{"formula": "Ta2NbSi6(001)", "sg": "C222", "case": "thickness t = 6.6 Å", "xc": "PBEsol", "work function [eV]": 4.27}
{"formula": "ordered ScAl0.5Ga1.5", "sg": "R-3m", "xc": "r²SCAN", "volume [Å³/atom]": 17.3}
{"formula": "ordered In0.25Ga0.75S", "sg": "P3m1", "case": "neutral gallium vacancy (site 1 of 3), 32-atom cell, μ_i = μ_i(pure element)", "xc": "PBE+D3(BJ)", "defect formation energy [eV]": 3.38}
{"formula": "rock-salt ScSe", "sg": "Fm-3m", "case": "(001) surface, 21.6 Å film", "xc": "r²SCAN", "remark": "doubtful: it includes the strain energy of another functional's geometry", "surface energy [J/m2]": 0.35}
{"formula": "WHfSTe3", "case": "neutral tungsten vacancy in a sheet, 36-atom cell, μ_i = μ_i(pure element)", "xc": "PBEsol", "defect formation energy [eV]": 2.10}
{"formula": "orthorhombic MgSiN2", "sg": "Pna21", "lab value": "density 3.12 g/cm³ (X-ray density, X-ray powder diffraction), a = 5.282, b = 6.459, c = 4.986 Å (293 K, powder XRD, on the paper's own axes)", "xc": "PBE", "density [g/cm³]": 3.081, "mean distance to the nearest neighbour [Å]": 1.836, "lattice constant a [Å]": 5.309, "lattice constant b [Å]": 6.495, "lattice constant c [Å]": 5.027, "mean distance from Mg to its 4 nearest neighbours [Å]": 2.105}
{"formula": "Sc2Co(101)", "sg": "I4/mcm", "case": "thickness t = 8.4 Å", "xc": "PBE", "mean distance to the nearest neighbour [Å]": 2.562, "distance between the film's outermost nuclei [Å]": 6.839, "shortest distance between two atoms [Å]": 2.447}
{"formula": "HfZr2N3", "sg": "I4/mmm", "case": "carbon substituting for nitrogen (next to 4 Hf and 2 Zr), x_C = 16.7%", "xc": "r²SCAN", "density of states within about 0.4 eV of the Fermi level [states/eV per atom]": 0.282}